{"compound": "La2ThGa", "space_group": "#63", "method": "r²SCAN", "atomic volume [Å³ per atom]": 31.2}
{"compound": "Rb2LiAlF6", "space_group": "#225", "method": "r²SCAN", "atomic volume [Å³ per atom]": 13.2}
{"compound": "HfZr2N3", "space_group": "#71", "method": "r²SCAN", "atomic volume [Å³ per atom]": 11.9}
{"compound": "CuHg2AlTe4", "space_group": "#121", "method": "HSE", "atomic volume [Å³ per atom]": 31.2}
{"compound": "Y2(O2)3", "space_group": "R-3c", "method": "r²SCAN+rVV10", "atomic volume [Å³ per atom]": 11.4}
{"compound": "Al2BP3O12", "space_group": "#1", "method": "r²SCAN", "atomic volume [Å³ per atom]": 13.2}
{"compound": "YbZnSi", "space_group": "#194", "method": "r²SCAN", "atomic volume [Å³ per atom]": 19.5}
{"compound": "Zn2VO3(IO4)", "space_group": "#7", "method": "r²SCAN", "atomic volume [Å³ per atom]": 13.0, "observed": "volume = 12.99 Å³/atom (293 K, diffraction)"}